Computed values

HfTaZr2Si4 (space group Pmmm, no. 47) / DFT (PBEsol) / atomic volume: 16.9 Å³/atom
delta′-Ti2N, ε_biax = -1% in the (100) plane / r2SCAN meta-GGA / calculated bandgap: 0.00 eV
SnZrN2 (space group Ima2, no. 46) / DFT (PBE) (remark: doubtful: it includes the strain energy of another functional's geometry) / E_form: -0.66 eV atom⁻¹
InBPAs (space group Pmm2, no. 25) / DFT (PBEsol) (remark: without LO-TO splitting) / highest Γ-point phonon frequency: 602 cm-1
GaAlSe3 (space group Cm, no. 8) / DFT (PBEsol) / average distance from the Se site to its first coordination shell: 2.520 angstrom
Mn2ZnS3 (space group Immm, no. 71), uniaxially strained by +1.5% along [001] / HSEsol (remark: not the ground state) / net spin moment: 1.67 Bohr magnetons per atom
Rb2HgF4 (space group I4/mmm, no. 139), P = 1 GPa / AM05 / electron effective mass m*: 0.61 m₀
ZrN (space group P63/mmc), -0.5% biaxial strain in the (11-20) plane / DFT (PBEsol) / calculated bandgap: 0.00 eV; vs measured: unstrained ZrN (Fm-3m): band gap 0 eV (a metal, no gap)
LuGaSn (space group Imma), at 4.5 GPa / PBE+D3(BJ) / N(E) within ~0.2 eV of E_F: 0.423 states/eV per atom
Nb3Mo3Co7 (space group R3m) / DFT (PBEsol) / N(E) within ~0.4 eV of E_F: 1.172 states/eV per atom
TaNb5C2N4 (space group C2/m, no. 12), ε_biax = +1.6% in the (010) plane / r2SCAN meta-GGA / calculated bandgap: 0.00 eV
L10 FePt, P = 20 GPa / DFT (PBE) / net spin moment: 1.57 Bohr magnetons per atom; vs measured: FePt (P4/mmm) at ambient pressure: net moment 1.7 μB/atom